NaYSi₂N₄ (space group #82) | a calculation of Ce³⁺'s light (PBEsol ΔSCF and a learned potential's force constants) | bandwidth of each component of the Ce³⁺ emission doublet at 300 K: 154 meV
BaSrP₂O₇ (space group #36) | a calculation of Ce³⁺'s light (PBEsol ΔSCF and a learned potential's force constants) | bandwidth of each component of the Ce³⁺ emission doublet at 300 K: 218 meV